[PBEsol+U] tetragonal GdTaSbO (P4/nmm, tetragonal): total magnetic moment per atom = 1.74 Bohr magnetons per atom
[DFT (PBEsol)] TbOs2Si2 (I4/mmm): lattice parameter a = 4.108 Å, c lattice constant = 9.667 Å, mass density = 12.12 g/cm³, ⟨d_NN⟩ = 2.533 Å [experimental value: a = 4.134, c = 9.725 Å]
[DFT (PBEsol)] rhombohedral ordered TiS1.75Te0.25 (R3m, rhombohedral): lowest zone-centre optic mode frequency (negative when imaginary) = 91.63 cm⁻¹
[PET-OMAD-S (machine-learned potential)] CaTl2Te4 (Cccm): lowest zone-centre optic mode frequency (negative when imaginary) = 10.19 cm⁻¹